trigonal Mo3WS3Se5 (space group P3m1), applied [0001]–[1-100] shear of +4.5%; r²SCAN; CBM effective mass 0.60 mₑ
Cu2SSe (space group P3m1); rSCAN (remark: doubtful: it includes the strain energy of another functional's geometry); formation enthalpy -0.20 eV/atom
rutile niobium(IV) oxide; PBE; cell volume per atom 12.0 Å3/atom [experiment: NbO2 (I41/a): volume = 11.72 Å³/atom (diffraction)]
hexagonal RuWO4 (space group P-6m2); PBE+D3(BJ); magnetic moment 0.13 μ_B/atom
monoclinic WTa2C3 (space group C2/m), (001) biaxial strain, ε = -0.5%; PBEsol; maximum distance from C to its first-shell neighbors 2.213 angstrom; out-of-plane strain ε⊥ for the (001) orientation 0.389 %
MgO (space group Fm-3m); PBE+D3(BJ); CBM effective mass 0.35 mₑ
orthorhombic AuAsSn2O6 (space group Pmm2); HSE06@PBE; calculated band gap 1.35 eV
rhombohedral InAlC3N6 (space group R3c); PBEsol; harmonic average of the effective mass of holes over crystal directions 1.574 mₑ
trigonal Cd3SeTe2 (space group P-3m1), at 1 GPa; MACE-MPA-0 (machine-learned potential); cell volume per atom 26.6 Å3/atom
SnBr2 (tin dibromide), two-dimensional structure; PW91; CBM depth below vacuum 4.39 eV
monoclinic ordered Hf0.25Ti0.75O2 (space group C2/m); optB88-vdW; harmonic average of the effective mass of holes over crystal directions 2.435 mₑ
tetragonal W2SrBaO8 (space group I-4), (001) biaxial strain, ε = +0.75%; PET-OMat-S (machine-learned potential); cell volume per atom 16.7 Å3/atom
hexagonal NbP (niobium monophosphide) (space group P-6m2), at 2.5 GPa; WC; mean density of states in a window of roughly ±0.2 eV centred on EF 0.247 states/eV per atom; mean magnitude of the group velocity on the Fermi surface 3.243 10⁵ m/s
orthorhombic Al3Pd5 (space group Pbam), (010) biaxial strain, ε = -1.5%; PBEsol; maximum distance from Pd to its first-shell neighbors 3.035 angstrom; out-of-plane strain ε⊥ for the (010) orientation 1.411 %
orthorhombic PdPt8Fe7 (space group Cmmm); EAM (force field); wavenumber of the lowest-lying optical phonon at the Brillouin zone centre (negative if imaginary) 49.45 1/cm
orthorhombic RuNb (space group Cmmm); PBE; mean density of states in a window of roughly ±0.2 eV centred on EF 1.208 states/eV per atom; mean magnitude of the group velocity on the Fermi surface 4.477 10⁵ m/s